First-principles data

Compound; Space group; Case; Functional; Result; lab value
RuO2; P42/mnm; -; PBE+SOC; density of states within about 0.2 eV of the Fermi energy 0.556 states/eV per atom; -
L12 AuAg3; -; -; GGA-PBE; density of states within about 0.2 eV of the Fermi energy 0.312 states/eV per atom; -
NaFeAs; P4/nmm; -; GGA-PBEsol; "density of states within about 0.2 eV of the Fermi energy 0.539 states/eV per atom; polycrystalline shear modulus in the Voigt-Reuss-Hill approximation 34.75 GPa; Young's modulus (Voigt–Reuss–Hill average) 85.21 GPa; elastic stiffness constant C11 123.2 GPa; elastic stiffness constant C12 39.86 GPa; elastic stiffness constant C13 29.94 GPa"; -
PtCu; P63/mmc; -; vdW-DF2; "density of states within about 0.2 eV of the Fermi energy 1.159 states/eV per atom; ⟨v_F⟩ 2.550 10⁵ m/s"; -
MoPt2-type VNi2; -; -; LDA; "density of states within about 0.2 eV of the Fermi energy 0.813 states/eV per atom; ⟨v_F⟩ 3.658 10⁵ m/s"; -
CrB-type NbB; Cmcm; -; GGA-PBEsol; "density of states within about 0.2 eV of the Fermi energy 0.234 states/eV per atom; ⟨v_F⟩ 5.990 10⁵ m/s; isotropically averaged Drude plasma energy 4.918 eV; directionally averaged resistivity–mean free path product 13.71 10⁻¹⁶ Ω m²"; -
B2 RuAl; -; pressure: 12 GPa; LDA; "density of states within about 0.2 eV of the Fermi energy 0.704 states/eV per atom; ⟨v_F⟩ 6.157 10⁵ m/s; polycrystalline shear modulus in the Voigt-Reuss-Hill approximation 138.5 GPa; Young's modulus (Voigt–Reuss–Hill average) 357.7 GPa; elastic stiffness constant C11 430.0 GPa; elastic stiffness constant C12 213.9 GPa"; "RuAl (Pm-3m) at ambient pressure: shear modulus = 106 GPa (polycrystal, experimental column of Table 8); RuAl (B2, Pm-3m) at ambient pressure: Young's modulus = 267 GPa"
Pt; Fm-3m; +1.2% biaxial strain in the (001) plane; LDA; "density of states within about 0.2 eV of the Fermi energy 1.744 states/eV per atom; ⟨v_F⟩ 4.406 10⁵ m/s; isotropically averaged Drude plasma energy 8.953 eV; intraband plasma energy for polarisation parallel to the basal plane 8.941 eV; ω_p ∥ c 8.978 eV; directionally averaged resistivity–mean free path product 3.448 10⁻¹⁶ Ω m²"; unstrained Pt (fcc, Fm-3m): plasma energy = 5.15 eV (optical)
hcp Tc; P63/mmc; -; GGA-PBEsol; "density of states within about 0.2 eV of the Fermi energy 1.026 states/eV per atom; ⟨v_F⟩ 5.310 10⁵ m/s; polycrystalline shear modulus in the Voigt-Reuss-Hill approximation 155.9 GPa; Young's modulus (Voigt–Reuss–Hill average) 404.1 GPa; elastic stiffness constant C11 540.3 GPa; elastic stiffness constant C12 241.0 GPa"; shear modulus = 123 GPa (hcp, polycrystal, 298 K), Young's modulus = 322 GPa (hcp)
Hf2Ge; I4/mcm; -; GGA-PBEsol; "density of states within about 0.2 eV of the Fermi energy 0.391 states/eV per atom; isotropically averaged Drude plasma energy 3.841 eV; intraband plasma energy for polarisation parallel to the basal plane 2.919 eV; ω_p ∥ c 5.216 eV; directionally averaged resistivity–mean free path product 17.35 10⁻¹⁶ Ω m²; ρλ perpendicular to the c-axis 27.33 10⁻¹⁶ Ω m²"; -
W2RuAl5; P4/mmm; -; r²SCAN; density of states within about 0.2 eV of the Fermi energy 0.523 states/eV per atom; -
beta′-MgAg; -; pressure: 5 GPa; r²SCAN; "density of states within about 0.2 eV of the Fermi energy 0.265 states/eV per atom; ⟨v_F⟩ 13.50 10⁵ m/s; isotropically averaged Drude plasma energy 8.790 eV; directionally averaged resistivity–mean free path product 9.015 10⁻¹⁶ Ω m²"; -